First-principles data

formula & space group & case & method & calculated lowest direct bandgap [eV] & experiment \\
\hline
CaMg$_2$Bi$_2$ & P-3m1 & -4.5% uniaxial strain along [11-20], other dimensions held & B3LYP & 1.899 & - \\
K$_4$PbI$_6$ & Pbam & +3% uniaxial strain along [001], other dimensions held & HSE06@PBE & 3.803 & - \\
In$_2$SeS & - & two-dimensional structure & PBEsol+SOC & 1.755 & - \\
Pb2HfTiO6 & Fm-3m & - & HSE03 & 3.775 & - \\
β-NbNO & - & - & PBE0@PBE & 3.815 & NbNO (P21/c): band gap = 2.1 eV (film) \\
Pd$_3$P$_2$S$_8$ & P-3m1 & -1.5% uniaxial strain along [1-100] & GLLB-SC & 2.639 & - \\
NaLiTaNbO$_6$ & C2 & +2% biaxial strain in the (100) plane & PBEsol & 3.898 & - \\
TiSn3O8 & I-42m & - & HSE06 & 3.587 & - \\
rock-salt MgSe & Fm-3m & - & B3LYP & 3.860 & MgSe (zincblende, F-43m): band gap = 4.0 eV \\
Ba$_2$ZrSnO$_6$ & P4/mmm & - & HSE06@PBE & 4.375 & BaZr0.5Sn0.5O3 (alloy, Pm-3m): band gap = 4.2 eV (UV-vis diffuse reflectance at room temperature) \\
NaLi$_2$H$_3$ & P-3m1 & +1% uniaxial strain along [11-20] & PBE & 3.826 & - \\
Hg$_3$S$_2$Se & P3m1 & at 4 GPa & TASK & 0.197 & - \\
MgZnSSe & P3m1 & at 6 GPa & r2SCAN & 2.827 & - \\
wurtzite BP & - & - & r2SCAN0 & 4.443 & BP (F-43m): smallest direct gap = 4.25 eV (film, photo- and electroreflectance) \\
CdInS2Br & C2/m & on the lattice of CdBiS2Br & PBE & 1.077 & - \\
SnGeO2 & P4/nmm & - & PW91 & 0.826 & - \\